When Al1 B1 Cu2 S4 in P4̄2m is calculated with DFT-HSE06, the average volume per atom is 16.4 Å³ per atom. We ran DFT-r2SCAN on Ga4 Ir1 Ni1 Sc1 in P4/mmm and found that its average volume per atom is 15.1 Å³ per atom. We ran LAK on Si in P43212 and found that its average volume per atom is 18.7 Å³ per atom. When Si (Fd-3m) is measured, the volume is 20.02 Å³/atom (diffraction). We ran r2SCAN+U on LiFeSi₂O₆ clinopyroxene in P2₁/c and found that its average volume per atom is 10.4 Å³ per atom. When it is measured, the volume is 10.35 Å³/atom (200 K, diffraction). When Ba3 Cu1 Ir1 O6 in C2/c is calculated with DFT-r2SCAN, the average volume per atom is 15.7 Å³ per atom. When C1 Hf1 Ti8 in R3m is calculated with DFT-r2SCAN, the average volume per atom is 16.7 Å³ per atom. We ran r2SCAN+rVV10 on K1 Na1 O5 Pr1 Ta1 in P4/nmm and found that its average volume per atom is 15.1 Å³ per atom. We ran r2SCAN+U on F29 Ni5 Ra5 in P1 and found that its average volume per atom is 14.4 Å³ per atom.